DFT results

CaLaTa2O6 (Fm-3m) by revPBE -> atomic volume 13.5 Å^3/atom
SiSn (R-3m) by SevenNet-l3i5 (machine-learned potential) -> atomic volume 27.5 Å^3/atom
ZrSe2 (P-3m1) by PBE+D3(BJ) -> atomic volume 24.2 Å^3/atom
MnCoPtNi (Pmmm, no. 47) by DFT (PBEsol) -> atomic volume 11.9 Å^3/atom
Cd2SeTe (R3m), -2.4% biaxial strain in the (0001) plane by DFT (PBE) -> atomic volume 32.0 Å^3/atom
ordered Sn0.75Ge0.25O2 (I-42m, no. 121), biaxially strained by -2.4% in the (001) plane by DFT (PBEsol) -> atomic volume 10.6 Å^3/atom
Cu3Sn (P63/mmc, no. 194) by PBE+rVV10L -> atomic volume 14.4 Å^3/atom; vs measured: Cu3Sn (Cmcm): volume 14.28 Å³/atom (293 K, diffraction)
V4CN3 (Pm-3m) by SCAN -> atomic volume 8.7 Å^3/atom
Li4MgGeO4 (C2/m, no. 12) by DFT (PBEsol) -> atomic volume 9.3 Å^3/atom
Ta2TiVB4 (P2/m, no. 10) by PET-OMat-S (machine-learned potential) -> atomic volume 11.4 Å^3/atom
ordered W0.75Mo0.25S0.5Se1.5 (P3m1, no. 156), -3% [1-100] uniaxial strain by PET-OMAD-S+D3(BJ) (machine-learned potential) -> atomic volume 17.9 Å^3/atom
CoNi6Cu (P4/mmm, no. 123), -0.8% [001] uniaxial strain by EAM (force field) -> atomic volume 11.0 Å^3/atom
NbReS4 (P-6m2, no. 187), at 6 GPa by r2SCAN+rVV10 -> atomic volume 17.0 Å^3/atom
wurtzite gallium phosphide by DFT (LDA) -> atomic volume 20.1 Å^3/atom; vs measured: GaP (F-43m): volume 20.24 Å³/atom (diffraction)
LiO8 (C2/m, no. 12), biaxially strained by +1% in the (001) plane by rev-vdW-DF2 -> atomic volume 10.5 Å^3/atom
SrMn2As2O8 (R-3, no. 148) by PBE+U -> atomic volume 13.4 Å^3/atom
TiMoAlC (P-3m1, no. 164), at 6 GPa by revPBE -> atomic volume 13.3 Å^3/atom
ordered Sn0.5Si0.5O2 (Pc, no. 7), +3% [010] uniaxial strain by DFT (PBEsol) -> atomic volume 17.6 Å^3/atom
ordered Sn0.5Si0.5C (P-4m2, no. 115), biaxially strained by +3% in the (110) plane by rSCAN -> atomic volume 13.4 Å^3/atom
lacunar spinel Mo4AlS8 (F-43m, no. 216), biaxially strained by -0.75% in the (001) plane by MACE-MPA-0 (machine-learned potential) -> atomic volume 18.0 Å^3/atom; vs measured: unstrained Mo4AlS8 (F-43m): volume 17.65 Å³/atom (diffraction)
GaN (P-6m2) by DFT (PBE) -> atomic volume 10.4 Å^3/atom; vs measured: GaN (P63mc): volume 11.52 Å³/atom (diffraction)
Pt7NiGeSi7 (Pm), -1.2% uniaxial strain along [010] by PET-OMat-S (machine-learned potential) -> atomic volume 15.1 Å^3/atom
Zr5Al2C3 (R-3m, no. 166), biaxially strained by -1.5% in the (0001) plane by SevenNet-l3i5 (machine-learned potential) -> atomic volume 16.4 Å^3/atom
PdAgCuBi (P3m1, no. 156) by PET-OMAD-S (machine-learned potential) -> atomic volume 18.4 Å^3/atom
Ga2PN (P-4m2) by DFT (PBE) -> atomic volume 16.0 Å^3/atom
TaSnPt2Se8 (P2/m, no. 10) by vdW-DF-C09 -> atomic volume 22.9 Å^3/atom
PdAu2In3 (Cmmm, no. 65), biaxially strained by -2% in the (100) plane by DFT (PBEsol) -> atomic volume 20.6 Å^3/atom
AgSn2AsBr2 (P-6m2, no. 187) by DFT (PBEsol) -> atomic volume 26.2 Å^3/atom
In2GaSb3 (I-4m2), +3% biaxial strain in the (001) plane by PET-OMat-S (machine-learned potential) -> atomic volume 35.2 Å^3/atom
GeSi2O6 (C222, no. 21), biaxially strained by +0.5% in the (001) plane by DFT (LDA) -> atomic volume 14.5 Å^3/atom
ordered Ta0.5Nb0.5WMo (Amm2, no. 38), +2% [010] uniaxial strain by DFT (PBEsol) -> atomic volume 16.2 Å^3/atom
sulfur (P3121, no. 152) by PBE+D3 -> atomic volume 26.3 Å^3/atom; vs measured: S (Fddd): volume 25.52 Å³/atom (diffraction)